Simulation summary

| Compound | Symmetry | Theory | Remark | Calculated energy gap [eV] | experiment |
|---|---|---|---|---|---|
| Cs2KYF6 | Fm-3m | HSE06 hybrid DFT | - | 8.8 | - |
| monoclinic C16H10N4O5 | C2/c, monoclinic | HSE06 hybrid DFT | - | 3.4 | - |
| 84R-SiC | - | r2SCAN meta-GGA | - | 2.3 | SiC (4H, P63mc): band gap = 3.25 eV (indirect) |
| BaGePoO6 | P-6c2 | HSE06 hybrid DFT | - | 3.0 | - |
| Cs2SnS3 | C2/m | r2SCAN+rVV10 | - | 2.8 | - |
| monoclinic LaCeN2I | P21/m, monoclinic | r2SCAN+rVV10 | - | 1.5 | - |
| orthorhombic AgIO2F2 | Cmcm, orthorhombic | HSE06 hybrid DFT | - | 4.3 | - |
| Ba2PrRuO6 | C2/m | r2SCAN meta-GGA | 4f levels left out | 1.1 | - |
| C14H16MnN2O6 | P21/c | HSE06 hybrid DFT | - | 3.3 | - |
| orthorhombic K2SeO4 | Pnma, orthorhombic | r2SCAN meta-GGA | - | 4.8 | - |
| monoclinic CeY3S6 | P21/m, monoclinic | r2SCAN meta-GGA | - | 0.6 | - |
| monoclinic CrVO4 | P2/c, monoclinic | HSE06 hybrid DFT | - | 2.2 | CrVO4 (orthorhombic CrVO4-type (phase III), Cmcm): band gap = 2.62 eV (powder, 300 K, optical absorption) |
| triclinic C29H29NO8S2 | P1, triclinic | HSE06 hybrid DFT | - | 4.9 | - |
| orthorhombic Tl2CuBr3Cl | Immm, orthorhombic | HSE06 hybrid DFT | - | 0.5 | - |
| orthorhombic La2Pd3Ge3 | Pmmn, orthorhombic | HSE06 hybrid DFT | - | 0.0 | - |
| orthorhombic Y3Si5ON9 | Pbcm, orthorhombic | HSE06 hybrid DFT | - | 3.8 | band gap = 4.0 eV (powder) |